Q: What does PBEsol give for Ca3PBr3 in Pm-3m (-0.5% uniaxial strain along [001])?
A: The calculated E_g is 1.49 eV.

Task: estimate the HSE06 result for ordered Ga0.4Al0.6N in #160 (ε_biax = -2.4% in the (0001) plane).
Answer: calculated E_g 4.15 eV
Experiment gives Ga0.4Al0.6N (alloy, wurtzite, P63mc) a band gap of 4.72 eV (film, 295 K, optical transmission).

Q: What does LDA give for high-temperature tetragonal niobium oxide phosphate (cell parameters taken from NbAsO5)?
A: The calculated E_g is 3.05 eV.

Q: What does r2SCAN give for BiScS3 in #11 (cell parameters taken from BiInS3)?
A: The calculated E_g is 1.95 eV.